DFT results

Crystal & Symmetry & System & experimental value & Method & Remark & Result \\
\hline
HfSiC2 & P-4m2 & - & - & DFT-LDA & - & volume 13 Å³/atom \\
SrRuO3 & P4/mbm & - & - & SCAN & doubtful & spin polarisation near the Fermi level -97.68 % \\
LiRhO$_2$ & Fd-3m & - & - & GGA-PBE & - & lowest optical phonon at the zone centre (negative if imaginary) 103.1 cm⁻¹ \\
HfSnSe$_4$ & Imma & - & - & GGA-PBEsol & - & density of states within about 0.4 eV of the Fermi level 0.270 states/eV per atom \\
Sc2Mo4Al3C3 & Cmcm & - & - & DFT-LDA & - & density of states within about 0.4 eV of the Fermi level 0.577 states/eV per atom \\
Mg$_6$MnCoO$_8$ & P4/mmm & - & - & PBE+U & - & largest spin moment on one atom 4.570 μB \\
CuAlAsCl & R3m & -1.2% biaxial strain in the (0001) plane & - & PET-OMat-S (machine-learned potential) & - & volume 22 Å³/atom \\
10H-SiC & P3m1 & +1.2% biaxial strain in the (0001) plane & unstrained SiC (3-layer polytype, F-43m): highest zone-centre phonon 795 cm⁻¹ (Raman) & GGA-PBEsol & without LO-TO splitting & top optical phonon 930 cm-1 \\
NiCu$_4$Al$_2$ & R3m & - & - & EAM (force field) & doubtful: it relaxed to a cell whose proportions differ from the given one's by over 8% & bulk modulus 79 GPa \\
double perovskite Ba2MnMoO6 & Fm-3m & - & a = 8.182 Å (rock-salt-ordered double perovskite) & r2SCAN meta-GGA & - & density 6.314 g/cm³; mean distance to the nearest neighbour 2.147 Å; lattice constant a 8.187 Å; mean distance from the Mn site to its 6 nearest neighbours 2.163 Å \\
Ag$_6$TeSe$_5$ & P3m1 & +1.5% axial strain in the [0001] direction & - & DFT-LDA & - & density of states within about 0.4 eV of the Fermi level 0.338 states/eV per atom \\
W2Mo2STe7 & - & sheet & - & DFT-LDA & - & density of states within about 0.2 eV of the Fermi level 0.308 states/eV per atom \\
GeSi6C7 & R3m & - & - & PET-OMAD-S (machine-learned potential) & without LO-TO splitting & top optical phonon 891 cm-1 \\
NiSbSe$_4$ & P2/m & (001) biaxial strain, ε = +2.25% & - & revPBE & - & density of states within about 0.2 eV of the Fermi level 0.562 states/eV per atom; energy relative to the unstrained cell 5.066 meV/atom; mean in-plane stress, positive in tension 1.395 GPa \\
Ga2Al2N3As & P3m1 & +2% uniaxial strain along [11-20] & - & PBEsol+D3 & - & density of states within about 0.2 eV of the Fermi level 0.159 states/eV per atom; energy relative to the unstrained cell 1.968 meV/atom; uniaxial stress, positive in tension 3.108 GPa \\
MnFePtNi & Pmmm & +1.6% uniaxial strain along [100] & - & WC & - & density of states within about 0.2 eV of the Fermi level 1.170 states/eV per atom; spin polarisation near the Fermi level -26.31 %; largest spin moment on one atom 3.236 μB \\
ordered Cs$_{0.8}$K$_{0.2}$F & C2/m & - & - & GGA-PBE & - & mean distance from the K site to its 6 nearest neighbours 2.838 Å \\
ordered In$_{0.5}$Al$_{0.5}$ & Pm-3m & fixed InSn cell & - & MACE-MPA-0 (machine-learned potential) & - & elastic constant C11 11.47 GPa; elastic constant C12 16.36 GPa; elastic constant C44 -1.64 GPa \\
ordered Rb$_{0.4}$K$_{0.6}$Cl & C2/m & +2.4% equibiaxial strain in (010), other strain components zero & - & GGA-PBEsol & - & computed smallest direct gap 4.893 eV \\
Ba$_2$TiSnO$_6$ & P4/mmm & (001) biaxial strain, ε = +0.5% & - & GGA-PBE & - & strain normal to the (001) plane -0.334 % \\
In$_2$GaSe$_3$ & - & two-dimensional (2D) nanosheet & - & HSE06@PBE & - & electron affinity 3.8 eV \\
Rb$_3$Au$_3$Sb$_2$ & R-3m & -0.75% axial strain in the [0001] direction & - & PBEsol+D3(BJ) & - & hole mass (harmonic mean over directions) 0.307 m_e \\
ordered Ba$_{0.5}$Sr$_{0.5}$TiO$_3$ & Fm-3m & - & - & GGA-PBE & - & lattice constant a 7.979 Å; density 5.449 g/cm³; mean distance to the nearest neighbour 2.160 Å; shortest distance from O to its first shell of neighbours 1.995 Å; longest distance from O to its first shell of neighbours 1.995 Å \\
Li2MgTl & Fm-3m & - & - & GGA-PBEsol & - & density of states within about 0.2 eV of the Fermi level 0.306 states/eV per atom; mean Fermi velocity 10.13 10⁵ m/s; Drude plasma energy (mean over directions) 6.648 eV; resistivity times mean free path, ρλ (mean over directions) 11.29 10⁻¹⁶ Ω m² \\
Au2O3 & Fdd2 & at 6 GPa & - & HSE06@PBE & - & computed smallest direct gap 2.794 eV \\
Mn2CrSO7 & P21 & - & - & PBE+U & - & energy of formation -1.9 eV/atom \\
rutile TiO2 & P42/mnm & - & TiO2 (anatase, I41/amd): hole mass 0.8 m_e (298 K) & GGA-PBE & - & hole mass (harmonic mean over directions) 2.865 m_e \\
In$_3$GaN$_3$Sb & Pm & - & - & GGA-PBEsol & - & volume 19 Å³/atom \\
RhCuAl4 & Cmmm & - & - & PET-OMat-S (machine-learned potential) & - & energy of formation -0.4 eV/atom \\
As$_3$Se$_2$S & P-3m1 & at a pressure of 15 GPa & - & PBE+D3(BJ) & - & density of states within about 0.2 eV of the Fermi level 0.439 states/eV per atom \\
InHF2 & P4/mmm & +1.5% biaxial strain in the (001) plane & - & GGA-PBE & - & volume 17 Å³/atom \\
KAlSTe & Pmm2 & at 4.5 GPa & - & GGA-PBE & - & density of states within about 0.2 eV of the Fermi level 0.031 states/eV per atom \\